Simulation summary

SbTeI in #156 / rev-vdW-DF2 / mean atomic volume: 36 Å^3/atom; vs measured: SbTeI (C2/m): volume 34.63 Å³/atom (diffraction)
V₂O₅ in #43 / r2SCAN+rVV10 / mean atomic volume: 16 Å^3/atom; vs measured: V2O5 (Pmmn): volume 12.91 Å³/atom (diffraction)
Ta3TeSe5 in Cm / r2SCAN+rVV10 / mean atomic volume: 23 Å^3/atom
LiSrAlP₂ in #156 / r2SCAN+rVV10 / mean atomic volume: 21 Å^3/atom
RaBrF in #129 / r²SCAN / mean atomic volume: 28 Å^3/atom
LaIn₃O₆ in #146 / HSE / mean atomic volume: 14 Å^3/atom
Cs₂NbOF₅ in #107 / r²SCAN / mean atomic volume: 22 Å^3/atom
LiPdH3 in P6/mmm / r²SCAN / mean atomic volume: 9 Å^3/atom
WReAl in #99 / r²SCAN / mean atomic volume: 15 Å^3/atom
ZnBeF4 in I41/a / r²SCAN / mean atomic volume: 9 Å^3/atom
LuGaF₆ in #148 / r²SCAN / mean atomic volume: 14 Å^3/atom
Ti₇C in #160 / GGA-PBEsol / mean atomic volume: 15 Å^3/atom
BaPd₂Cd₂ in #123 / r²SCAN / mean atomic volume: 24 Å^3/atom
Cs₂HgTe₂ in #72 / r2SCAN+rVV10 / mean atomic volume: 45 Å^3/atom
BaIn₂Al₂ in #139 / r²SCAN / mean atomic volume: 27 Å^3/atom
ZrIr₂B₂ in #144 / r²SCAN / mean atomic volume: 12 Å^3/atom